Simulation summary

When Ca$_3$Al$_2$Si$_3$O$_{12}$ in Ia$\bar{3}$d is calculated with DD-r2SCANH, the calculated bandgap energy is 8.98 eV.
We ran r2SCAN on tellurite (TeO$_2$) and found that its calculated bandgap energy is 2.70 eV. As measured, it has an optical gap of 3.7 eV (optical absorption).